Computed values

Crystal; Symmetry; System; Method; Remark; Result; expt.
Zn2Pb3Te5; I-4m2; -; HSE; -; calculated E_g^dir 1.142 eV; -
Ga4PAs2Sb; #82; -; r²SCAN; without LO-TO splitting; highest-frequency Γ mode without LO–TO splitting 338 cm-1; -
MgZrRhAl; F-43m; -; mBJ; -; reciprocal of the direction-averaged inverse hole effective mass 0.872 m_e; -
intermetallic WTa2Ru5; #42; -; PET-OMAD-S (machine-learned potential); -; "polycrystalline shear modulus in the Voigt-Reuss-Hill approximation 86.25 GPa; modulus of elasticity (Hill average) 234.3 GPa; Poisson's ratio ν_H in the Hill approximation 0.358; longitudinal wave speed c_L in a polycrystal 5.124 km/s; aggregate shear-wave velocity V_S 2.408 km/s; θ_D^el 329.6 K"; -
cesium potassium chloride CsK2Cl3; #164; -; GGA-PBEsol; -; volume 33.8 Å3/atom; -
Rb3BiF6; R3; -; SCAN+rVV10; -; ΔE_f -2.82 eV per atom; -
intermetallic VNi5; #12; +1% strain applied along the [001] axis; optB86b-vdW; -; DOS within ~0.2 eV of E_F 1.037 states/eV per atom; -
VSe2; P63/mmc; on the lattice of VS2; r²SCAN-L; -; magnetization M 0.30 μB per atom; -
intermetallic Ni2AuIn; #123; -; HSE; -; calculated VBM–CBM gap 0.00 eV; -
PdAgCu; P3m1; -; GGA-PBEsol; -; calculated VBM–CBM gap 0.00 eV; -
V2Ag2MgBaO8; #147; +2.25% strain applied along the [1-100] axis; HSE12s; -; calculated VBM–CBM gap 4.65 eV; -
AgScSSe; #160; -; r²SCAN-L; -; conduction-band effective mass 0.76 m_e; -
Li2HgCl3I; P1; -; rev-vdW-DF2; -; conduction-band effective mass 0.50 m_e; -
intermetallic AlIr2Sn2; #164; -; r²SCAN+SOC; -; ΔE_f -0.39 eV per atom; -
copper germanide Cu7Ge; #225; -; GGA-PBEsol; -; ΔE_f -0.02 eV per atom; -
Cd4Se2STe; #6; -; HSE; -; calculated VBM–CBM gap 1.15 eV; -
intermetallic W5Ag; #65; under biaxial strain of -1% in the (001) plane; GGA-PBEsol; without LO-TO splitting; highest-frequency Γ mode without LO–TO splitting 206 cm-1; -
intermetallic VIr5; #65; -; r²SCAN; -; volume 14.0 Å3/atom; -
intermetallic AuRhCu2; #123; -; GGA-PBEsol; -; "ρλ along the c-axis 9.291 10⁻¹⁶ Ω m²; Poisson's ratio ν_H in the Hill approximation 0.395; longitudinal wave speed c_L in a polycrystal 4.370 km/s; aggregate shear-wave velocity V_S 1.821 km/s; θ_D^el 258.8 K"; -
TiSi4C5; #156; -; optB88-vdW; -; volume 11.0 Å3/atom; -
ZnZr3Ti2; P4/mmm; -; HSE; -; bulk modulus K 104 GPa; -
MgTe; F-43m; -; DD-RSH-CAM; -; calculated VBM–CBM gap 3.75 eV; band gap 3.67 eV (2 K)
intermetallic MgZrIrAl; #216; -; LDA; -; conduction-band effective mass 1.20 m_e; -
tungsten zirconium germanide WZrGe2; #187; keeping the WTiGe2 lattice; r²SCAN; -; "average Fermi velocity 4.290 10⁵ m/s; direction-averaged Drude plasma frequency 5.044 eV; Drude ħω_p (ab-plane component) 5.551 eV; Drude ħω_p (c-axis component) 3.836 eV; directionally averaged resistivity–mean free path product 12.84 10⁻¹⁶ Ω m²; ρ_0λ within the basal plane 10.34 10⁻¹⁶ Ω m²"; -